Simulation summary

compound  symmetry  case  experiment  functional  remark  result
AgTaS3  Cmcm, No. 63  -  -  AM05  -  electronic density of states near the Fermi level (within about 0.4 eV) 0.072 states/eV per atom
MoSi2  Fmmm, No. 69  neutral Mo vacancy defect, +0.75% biaxial strain in the (110) plane, 27-atom supercell  -  PBE  -  electronic density of states near the Fermi level (within about 0.4 eV) 0.152 states/eV per atom
MgTa2O6  Pmn2_1, No. 31  neutral Ta vacancy defect, 36-atom host supercell  MgTa2O6 (P42/mnm): optical gap 4.28 eV (at an unstated temperature, from the absorption edge in transmission, on a single crystal)  PBE  -  calculated largest eigenvalue gap in the neighborhood of the Fermi level 2.602 eV; calculated energy gap between occupied and unoccupied states 0.289 eV
Fe2Ni3  C2/m, No. 12  -  Fe0.4Ni0.6 (alloy, Fm-3m): saturation moment per atom 1.45 μB  r²SCAN  -  net magnetization 1.51 μB/atom
Nb2W2Mo (100) surface  C2/m, No. 12  t_film = 12.9 Å  -  PET-MAD-S 1.6 (machine-learned potential)  -  surface energy σ 2.85 J m-2
theta-Al2O3  C2/m  (100) surface, 17.4 Å film  Al2O3 (amorphous): electron affinity 3 eV  HSE06  -  E_vac − E_CBM 2.19 eV
PdAu2  -  (001) film, about 12 Å thick  -  LDA  -  WF 5.68 eV
rutile MgF2  P42/mnm  (100) surface, 7.0 Å film  -  PBE  -  E_vac − E_CBM 3.13 eV
CdHgSSe  P3m1  (11-20) surface, 4.3 Å film  -  PBE  -  surface energy σ 0.15 J m-2
RuRh2PtAl4  P4mm, No. 99  -  -  PBEsol  -  average volume per atom 13.4 Å³/atom
Mo4Se3Te5  Pm, No. 6  -  -  r2SCAN+D3(BJ)  -  formation enthalpy -0.40 eV per atom
Ta2AsP  Imm2, No. 44  -  -  PET-OMat-S (machine-learned potential)  -  average volume per atom 16.7 Å³/atom
Cd5SSe4 (100) surface  Imm2, No. 44  t_film = 8.7 Å  -  PBE+D3(BJ)  -  calculated minimum direct band gap 1.644 eV
CaCuP (11-20) surface  P6_3/mmc, No. 194  t_film = 4.0 Å  CaCuP (hexagonal, planar Cu-P sheets, P63/mmc): band gap 0.9 eV (film, optical transmission and reflection)  PBEsol  -  calculated bandgap energy 0.94 eV
Nb3S4  P6_3/m, No. 176  neutral C interstitial, 28-atom host supercell  -  PBEsol  -  electronic density of states near the Fermi level (within about 0.4 eV) 0.318 states/eV per atom
In4TeSe2S  P3m1, No. 156  -  -  MACE-MPA-0+D3(BJ) (machine-learned potential)  -  formation enthalpy -0.45 eV per atom
SnSiO4  Pmn2_1, No. 31  -  -  CHGNet 0.3.0 (machine-learned potential)  -  average volume per atom 10.2 Å³/atom
Ga2NP  P3m1, No. 156  neutral N vacancy defect (site 1 of 3), pure-element reservoirs, 36-atom supercell  -  revPBE+D3(BJ)  doubtful: it includes the strain energy of another functional's geometry  ΔE_f 3.22 eV
KTiSe2  R3m  -  -  PBEsol  -  average volume per atom 23.0 Å³/atom
GeBiScTe4  -  two-dimensional (2D) nanosheet  -  HSE06  doubtful  E_vac − E_CBM 4.87 eV
GeSSe  P3m1, No. 156  two-dimensional (2D) nanosheet, number of layers: 3  -  LAK  doubtful  VBM depth below vacuum 5.76 eV
diamond cubic Si (110) surface  Fd-3m, No. 227  H-terminated 3.8 Å slab  -  PBEsol  -  E_vac − E_CBM 3.04 eV
Al6P2As3Sb  Cm, No. 8  -  -  r²SCAN  -  average volume per atom 23.0 Å³/atom
diaspore (HAlO2)  Pnma, No. 62  (010) surface, t_film = 4.3 Å  -  PBEsol  -  E_vac − E_CBM 4.66 eV